First-principles data

PBEsol gives L12 Pt3Fe (Pm-3m) a density of states N(E) averaged over approximately EF ± 0.4 eV of 1.106 states/eV per atom, a DOS spin polarization near EF of -38.84 %, a highest Γ-point phonon frequency of the simulation cell of 221.0 1/cm and a highest spin magnetic moment among all atomic sites of 3.269 μB. Experimentally, it has an ordered moment of 3.3 μB (for Fe, neutron diffraction).
LDA predicts that Fe3 Ga1 Zn2 (P6/mmm, no. 191) (on the lattice of Fe3GaSn2) has a density of states N(E) averaged over approximately EF ± 0.4 eV of 1.149 states/eV per atom and a highest spin magnetic moment among all atomic sites of 2.262 μB.
LDA gives S3 Sc2 Se1 Y2 (Pm, no. 6) a density of states N(E) averaged over approximately EF ± 0.4 eV of 0.453 states/eV per atom.
r2SCAN predicts that As1 Ba2 S6 Sc1 (Fm-3m, no. 225) has a density of states N(E) averaged over approximately EF ± 0.4 eV of 0.544 states/eV per atom.
LDA predicts that Al8 N5 P3 (P3m1, no. 156) (on the lattice of Ga8N5P3) has a density of states N(E) averaged over approximately EF ± 0.4 eV of 0.046 states/eV per atom.
r2SCAN gives Co6 Ge1 Si2 Zn3 (Cmmm, no. 65) (-2% biaxial strain in the (001) plane) a density of states N(E) averaged over approximately EF ± 0.4 eV of 0.490 states/eV per atom, an energy difference ΔE with respect to the unstrained lattice of 2.504 meV atom⁻¹ and a ⟨σ∥⟩ (tension positive) of -2.245 GPa.
sX-LDA predicts that TaNbB4 (Pmma) (2 + 2 superlattice) has a density of states N(E) averaged over approximately EF ± 0.4 eV of 0.298 states/eV per atom.
r2SCAN+rVV10+SOC predicts that BaCa3Sn8 (R32) has a density of states N(E) averaged over approximately EF ± 0.4 eV of 0.229 states/eV per atom.